Calculated properties

According to DFT-LDA, CaO<sub>4</sub>Cl<sub>2</sub> (#68) has a reciprocal of the direction-averaged inverse hole effective mass of 2.844 m₀.
At the HISS level, Zn replacing Cu in Ca<sub>4</sub>Cu (#114) (doped with 25% zinc) shows an electronic density of states near the Fermi level (within about 0.4 eV) of 0.713 states/eV per atom.
At the r2SCAN meta-GGA level, the (1 1 0) VMnAl<sub>2</sub> surface (#216) (4.1 Å slab) (remark: doubtful) shows a highest spin magnetic moment among all atomic sites of 3.872 Bohr magnetons.
At the r2SCAN meta-GGA level, a neutral P vacancy defect (site 3 of 3) in GaAlNP (#8) (periodic cell with 36 atoms) shows a mean outward relaxation of the nearest neighbours around the defect of -0.138 Å and a maximum host-atom displacement of 0.335 Å.
According to r2SCAN meta-GGA, SmCo2Ge2 (#139) has an electronic density of states near the Fermi level (within about 0.2 eV) of 1.193 states/eV per atom, a spin polarisation of the electronic states near the Fermi level of 64.21 % and a highest spin magnetic moment among all atomic sites of 5.287 Bohr magnetons.
At the HISS+SOC level, the (1 1 0) MgY<sub>2</sub>Au surface (#123) (7.8 Å slab) shows a calculated band gap E<sub>g</sub> of 0.00 eV.
At the vdW-DF-C09 level, a sheet of CaOCl (#12) (thickness 1 layer) (remark: doubtful) shows an electron effective mass m* of 0.83 m₀.
According to vdW-DF3-opt1, a (111) film of potassium hexachlorotechnetate (K<sub>2</sub>TcCl<sub>6</sub>) (approximately 11 Å thick, with Ag on the outermost K sites) has a workfunction of 6.20 eV.
At the r2SCAN+D3(BJ) level, Al replacing Sn (next to 6 S) in ordered SnS<sub>1.5</sub>Se<sub>0.5</sub> (#156) (substitution level 1/8) shows a length of lattice vector a of 3.695 Å, a length of lattice vector c of 11.55 Å, an average of the 6 shortest interatomic distances from the doping site of 2.467 Å and a change in average atomic volume of -4.492 %.
According to EV93, a neutral Se vacancy (site 4 of 7) in Mg2Cd4ZnSe7 (R3m) (42-atom cell) has a calculated widest DOS gap near the Fermi level E<sub>F</sub> of 1.456 eV and a calculated electronic gap between occupied and empty levels of 1.456 eV.
According to vdW-DF-cx, the (1 0 0) BaAg<sub>2</sub>SiSe<sub>2</sub>Te<sub>2</sub> surface (#5) (3.7 Å slab) has a CBM depth below vacuum of 3.17 eV.
According to HSE06@PBE, the (100) surface of stishovite (SiO2) (P42/mnm) (6.3 Å film) has a calculated minimum direct band gap of 6.727 eV. Experiment gives bulk SiO2 (P42/mnm) an optical gap of 8.75 eV (single crystal, 290 K, optical absorption threshold).
According to optB88-vdW, Y4O3 (Fmmm) has an electronic density of states near the Fermi level (within about 0.4 eV) of 0.583 states/eV per atom.
At the r2SCAN meta-GGA level, Mn replacing Ni in Sc<sub>3</sub>Ni<sub>2</sub>Ga (#123) (substitution level 1/8) shows an energy of substitution of 1.46 eV.
According to r2SCAN meta-GGA, LaCePt8In2 (P-4m2) has a crystal density of 15.28 g/cm3, an average nearest-neighbor distance of 2.828 Å, an average distance between Ce and its 16 nearest neighbours of 3.194 Å and an average distance between La and its 16 nearest neighbours of 3.232 Å.
At the DD-r2SCANH level, HfSn2SiO8 (Immm) shows a calculated band gap E<sub>g</sub> of 4.94 eV.
At the r2SCAN+rVV10 level, Tl replacing Cd in a sheet of cadmium bromide (CdBr<sub>2</sub>) (substitution level 1/12) shows a total spin magnetic moment of the cell of 1 Bohr magnetons and a highest spin magnetic moment among all atomic sites of 0.303 Bohr magnetons.
According to BEEF-vdW, the (110) surface of Zr2CrZn (P4/mmm) (4.6 Å film) has a magnetization M of 0.28 Bohr magnetons per atom.
At the N12 level, Sr replacing Y in M'-yttrium tantalate (substitution level 1/4) shows a calculated widest DOS gap near the Fermi level E<sub>F</sub> of 4.060 eV and a calculated electronic gap between occupied and empty levels of 0.000 eV. In experiments on YTaO4 (P2/c), the optical gap is 5.1 eV (at an unstated temperature, from absorption and luminescence, on a powder).
According to DFT (PBEsol), a neutral B vacancy defect in Ga<sub>2</sub>Al<sub>3</sub>BAs<sub>6</sub> (#8) (72-atom host supercell, chemical potentials taken from the elemental phases) has a defect formation enthalpy ΔH<sub>f</sub> of 1.04 eV.
At the DFT-LDA level, the (1 0 1) Ti<sub>2</sub>Ag surface (#139) (5.6 Å slab) shows a workfunction of 3.31 eV.
According to HISS+SOC, a neutral S vacancy (6-fold site) in a sheet of Sb2STe2 (40-atom cell) (remark: doubtful: the cells may differ in a second way, such as a distortion that only some of them made, so their differences needn't come from the stated change) has a calculated widest DOS gap near the Fermi level E<sub>F</sub> of 1.465 eV and a calculated electronic gap between occupied and empty levels of 1.465 eV.
According to DFT (PBEsol), α-NbPt<sub>3</sub> has an electronic density of states near the Fermi level (within about 0.2 eV) of 0.599 states/eV per atom.
According to DFT (PBEsol), ZrFeSb (#186) has a lowest Γ-point phonon frequency excluding acoustic modes (imaginary reported as negative) of 118.7 cm-1.